First-principles data

DFT-LDA predicts that NaFeH₃ in P6₃/mmc (magnetic moments in a 90° spiral) (remark: doubtful: the result may have an error that comes from the set-up or the analysis) has a largest local magnetic moment (spin contribution) of 0.000 μB.
r2SCAN meta-GGA gives CaFe3O4 in R-3c a largest local magnetic moment (spin contribution) of 3.610 μB.
PBEsol+SOC gives ilmenite NiTiO₃ in R3̄ a largest local magnetic moment (spin contribution) of 1.512 μB and a largest orbital moment magnitude on any atom of 0.149 μB. In experiments on NiTiO3 (R-3), the ordered moment is 2.25 μB (powder, for Ni, neutron diffraction).
optB88-vdW predicts that K₂LiTiCl₆ in P3̄m1 has a largest local magnetic moment (spin contribution) of 0.882 μB.
rev-vdW-DF2 predicts that FeNbGe₂ in Pmmn (↑↑ spin arrangement) has a largest local magnetic moment (spin contribution) of 2.456 μB.
HSE06 hybrid DFT predicts that CsMnOSe in P4/nmm (lattice parameters set to TlMnOSe values) has a largest local magnetic moment (spin contribution) of 4.179 μB.
HSE06 hybrid DFT predicts that C8H32B6CrO2 in P21/c (remark: not the ground state; doubtful: the run may have ended in a false, metastable or unconverged electronic or spin state) has a largest local magnetic moment (spin contribution) of 1.619 μB.
r2SCAN meta-GGA gives KFeO₆I in P312 (pressurized to 5 GPa) a largest local magnetic moment (spin contribution) of 1.794 μB and a median ħω of optical transitions of 5.249 eV.
DFT (PBEsol) gives MnN₂S₂ in P3̄m1 a largest local magnetic moment (spin contribution) of 2.868 μB.
DD-RSH-CAM gives CaMnF₆ in P312 a largest local magnetic moment (spin contribution) of 3.105 μB.
HSE06 hybrid DFT predicts that Sn₂CuO₃ in P2₁/m has a largest local magnetic moment (spin contribution) of 0.682 μB.
r2SCAN+rVV10 predicts that LaMnSbO6 in P312 (+1% biaxial strain in the (0001) plane) has a largest local magnetic moment (spin contribution) of 2.655 μB, an orbital part of the moment on the most strongly magnetic element of -0.019 μB, a strain energy of 2.412 meV per atom and a half-trace of the in-plane stress tensor (compression negative) of 2.938 GPa.
MVS gives Zr₂Mn₆B in Fm3̄m (↑↑ spin arrangement) a largest local magnetic moment (spin contribution) of 2.836 μB.
DFT (PBEsol) gives AgNi₂IO₆ in R3 ((0001)-plane biaxial strain: +2%) (remark: not the ground state) a largest local magnetic moment (spin contribution) of 1.539 μB, a strain energy of 6.844 meV per atom and a half-trace of the in-plane stress tensor (compression negative) of 4.765 GPa.
r2SCAN meta-GGA predicts that GeCu₂O₄ in C2/c (-1.5% equibiaxial strain in (110), other strain components zero) has a largest local magnetic moment (spin contribution) of 0.668 μB, a strain energy of 4.715 meV per atom and a half-trace of the in-plane stress tensor (compression negative) of -4.172 GPa. Experiment gives unstrained GeCu2O4 (I41/amd) an ordered moment of 0.89 μB (for Cu, 2 K, neutron powder diffraction).
HSE06 hybrid DFT gives InCuFe₂Se₄ in I4̄2m a largest local magnetic moment (spin contribution) of 3.408 μB.